Computed values

r²SCAN run on L10 TiRh, +1.5% uniaxial deformation along [001] finished: mean atomic volume = 14.8 Å³/atom; vs expt.: unstrained TiRh (P4/mmm): volume = 14.95 Å³/atom (diffraction)
r²SCAN run on rhombohedral Mg2MoInO6 [R3, No. 146], (0001) in-plane biaxial strain of +2%, no out-of-plane cell relaxation finished: average distance from each atom to its closest neighbor = 2.014 Å, smallest first-neighbour distance of magnesium = 2.042 Å, maximum distance from Mg to its first-shell neighbors = 2.240 Å